Simulation summary

Formula & Space group & Method & Atomic volume [Å³/atom] & experiment \\
\hline
ordered BiTe$_{0.5}$S$_{2.5}$ & Cmcm, No. 63 & r2SCAN+rVV10 & 30.5 & - \\
Rh6SnSb & Fm-3m & r²SCAN & 15.1 & - \\
K$_{16}$Bi$_{7}$ScCl$_{40}$ & Cm, No. 8 & HSEsol & 26.7 & - \\
Ga$_{9}$As$_{8}$N & P1, No. 1 & HSE & 21.3 & - \\
Ce2Rh6Be & Fm-3m & r²SCAN & 15.7 & - \\
Y3Zr2Sb3 & P63/mcm & r2SCAN+rVV10 & 25.0 & - \\
tin dioxide & P3$_{2}$21, No. 154 & r²SCAN & 16.7 & SnO2 (P42/mnm): volume 11.92 Å³/atom (diffraction) \\
SrCuGe$_{3}$ & I4mm, No. 107 & r2SCAN+rVV10 & 19.7 & - \\
LaPd & Cmcm, No. 63 & r²SCAN & 25.6 & - \\
ordered BeTe$_{0.75}$Se$_{0.25}$ & P$\bar{4}$m2, No. 115 & r²SCAN & 21.2 & - \\
Ti$_{2}$Mo$_{4}$Si$_{5}$ & Ibam, No. 72 & r²SCAN & 14.4 & - \\
ScIn$_{31}$O$_{48}$ & R3, No. 146 & r2SCANh & 12.6 & - \\
YInO3 & Pnma & HSE & 12.9 & YInO3 (P63cm): volume 13.86 Å³/atom (diffraction) \\
Sc$_{5}$Ni$_{4}$Si$_{6}$ & Immm, No. 71 & GGA-PBEsol & 14.9 & - \\
La5Pb3 & P63/mcm & r2SCAN+rVV10 & 34.9 & - \\
Mn$_{3}$Al$_{2}$B$_{2}$ & Cmmm, No. 65 & r²SCAN & 10.9 & - \\
MgZrN$_{2}$ & I4$_{1}$/amd, No. 141 & HSE & 11.3 & - \\
Ba$_{2}$Hf$_{7}$O$_{16}$ & R$\bar{3}$, No. 148 & r²SCAN & 12.9 & - \\
lanthanum magnesium titanate & P2$_{1}$/c, No. 14 & r²SCAN & 12.2 & volume 12.10 Å³/atom (diffraction) \\
wolframite-type indium vanadate & P2/c, No. 13 & r2SCAN+rVV10 & 10.9 & InVO4 (Cmcm): volume 13.53 Å³/atom (diffraction) \\
CdSc2O4 & Fd-3m & r²SCAN & 13.0 & - \\
In$_{6}$MoO$_{12}$ & R$\bar{3}$, No. 148 & r²SCAN & 12.3 & - \\
La$_{12}$Sb$_{3}$AsO$_{28}$ & C2/m, No. 12 & r2SCANh & 14.7 & - \\
orthorhombic perovskite CaCrO$_{3}$ & - & HSE & 10.4 & - \\